Q: What does PBEsol give for Mg3Te2Se (space group Immm)?
A: The softest optical mode frequency at q = 0 (negative if unstable) is 67.31 cm-1.

Q: What does r2SCAN+rVV10 give for Ta4Ni7Ir (space group C2/m)?
A: The E_f is -0.21 eV atom⁻¹.

Q: What does LDA give for AlB2-type ZrB2 (space group P6/mmm)?
A: The electronic DOS in a window of about ±0.4 eV centered on the Fermi energy is 0.107 states/eV per atom.

Q: What does HSE06 give for MgMoN2 (space group P6_3/mmc)?
A: The calculated energy band gap is 1.22 eV.

Q: What does MS2 give for Hf2GaB6 (space group P6/mmm)?
A: The calculated energy band gap is 0.00 eV.

Task: estimate the r2SCAN+SOC result for MgRhCuIn (space group Pmmm).
Answer: electronic DOS in a window of about ±0.2 eV centered on the Fermi energy 0.445 states/eV per atom and mean Fermi velocity ⟨vF⟩ 6.066 10⁵ m/s

Task: estimate the SevenNet-l3i5 (machine-learned potential) result for SnB2TiS6 (space group R-3).
Answer: softest optical mode frequency at q = 0 (negative if unstable) 26.46 cm-1

Task: estimate the PET-OMat-S+D3(BJ) (machine-learned potential) result for InGaS3 (space group Cmc2_1) (+1.5% biaxial (010) strain at constant perpendicular cell length) (remark: without LO-TO splitting).
Answer: top zone-centre optical mode 365 cm-1

Task: estimate the HSE06 result for ordered AgIn0.5Al0.5Se2 (space group I-4) (remark: doubtful: it includes the strain energy of another functional's geometry).
Answer: E_f -0.67 eV atom⁻¹

Task: estimate the HSE06 result for Al3PAs2 (space group Imm2) (at 4 GPa).
Answer: calculated energy band gap 2.04 eV

Task: estimate the HSE06 result for ordered Y2Hf0.5Zr0.5N3 (space group C2/m).
Answer: electronic DOS in a window of about ±0.4 eV centered on the Fermi energy 0.161 states/eV per atom

Task: estimate the r²SCAN result for Cu2CdGeS3Te (space group Cm).
Answer: lattice constant a 8.031 angstrom, b 7.993 angstrom, lattice parameter c 6.673 angstrom, mass density 5.109 g/cm³, mean NN distance 2.350 angstrom and lattice parameter β (conventional cell) 125.6 degrees

Q: What does optB88-vdW give for TiNbCN (space group P-3m1)?
A: The atomic volume is 10.8 Å³/atom.

Q: What does r²SCAN give for ordered Mg0.8Zn0.2O (space group I4/m)?
A: The lattice constant a is 6.671 angstrom, the lattice parameter c is 4.215 angstrom, the mass density is 4.295 g/cm³ and the mean NN distance is 2.095 angstrom.

Task: estimate the PBEsol result for B2NP (space group P3m1) (biaxial ε∥ = +1.5%, (11-20) plane).
Answer: energy difference ΔE with respect to the unstrained lattice 6.941 meV/atom and avg. in-plane stress (+ = tension) 8.354 GPa

Task: estimate the optPBE-vdW result for BaRhAsO6 (space group P312).
Answer: net spin moment 0.22 μ_B/atom

Q: What does optB88-vdW give for Mg3Sc3Cu2 (space group P-62m)?
A: The atomic volume is 20.0 Å³/atom.

Task: estimate the HSE06 result for Ca2AlF8 (space group C2/m) (+3% [100]/[010] shear strain).
Answer: electronic DOS in a window of about ±0.4 eV centered on the Fermi energy 0.337 states/eV per atom, energy difference ΔE with respect to the unstrained lattice 0.715 meV/atom and tangential stress 0.628 GPa

Q: What does MACE-MPA-0 (machine-learned potential) give for Zn2SiO4 (space group I-42m) (+0.5% uniaxial strain along [001])?
A: The atomic volume is 12.9 Å³/atom.
In experiments on unstrained Zn2SiO4 (R-3), the volume is 12.52 Å³/atom (diffraction).

Q: What does PBEsol give for C15 TiCr2?
A: The atomic volume is 13.0 Å³/atom.
Experiment gives TiCr2 (P63/mmc) a volume of 14.05 Å³/atom (diffraction).

Task: estimate the r2SCAN+SOC result for SrLa2Hg3 (space group P4/mmm).
Answer: electronic DOS in a window of about ±0.2 eV centered on the Fermi energy 0.914 states/eV per atom

Q: What does r2SCAN+D3(BJ) give for ZrSe2 (space group R3m) (remark: without LO-TO splitting)?
A: The top zone-centre optical mode is 253 cm-1.

Task: estimate the HSE06+D3 result for InBrI2 (space group P-1).
Answer: calculated min. direct gap 3.090 eV

Q: What does PBEsol give for Y3AuZn2 (space group P-3m1)?
A: The lattice constant a is 4.991 angstrom, the lattice parameter c is 6.120 angstrom, the mass density is 7.477 g/cm³, the mean NN distance is 2.999 angstrom and the mean separation ⟨d⟩ between yttrium and its 8 closest neighbors is 3.058 angstrom.

Task: estimate the r²SCAN result for chalcopyrite LiInSe2.
Answer: atomic volume 26.3 Å³/atom

Q: What does PBEsol+D3 give for BeHgZnSe3 (space group Imm2)?
A: The calculated energy band gap is 0.82 eV.

Task: estimate the PBEsol result for CaInO2Cl (space group C2/m).
Answer: atomic volume 18.0 Å³/atom

Q: What does r²SCAN give for LiC2O2 (space group C2/m) (-1% biaxial strain in the (010) plane)?
A: The atomic volume is 10.8 Å³/atom.

Q: What does r²SCAN give for Ag2CuSnS4 (space group Fmm2)?
A: The bulk modulus B is 66 GPa.

Task: estimate the r2SCAN+rVV10 result for Zr3Co4Ge4 (space group Immm) (biaxial ε∥ = -0.8%, (001) plane).
Answer: electronic DOS in a window of about ±0.4 eV centered on the Fermi energy 0.658 states/eV per atom, energy difference ΔE with respect to the unstrained lattice 2.083 meV/atom and avg. in-plane stress (+ = tension) -3.000 GPa

Q: What does HSE06 give for YZr2Ni2 (space group I4/mmm)?
A: The calculated energy band gap is 0.00 eV.

Task: estimate the revPBE0 result for GaN (space group P4_2/mnm) (remark: doubtful: it includes the strain energy of another functional's geometry).
Answer: E − EWZ 48.45 meV/atom